- (11-20) CdS surface (R3m, rhombohedral), 6.2 Å film: HSE12s electron affinity 3.70 eV; vs measured: CdS (P63mc): electron affinity = 4.8 eV (single crystal, photoemission)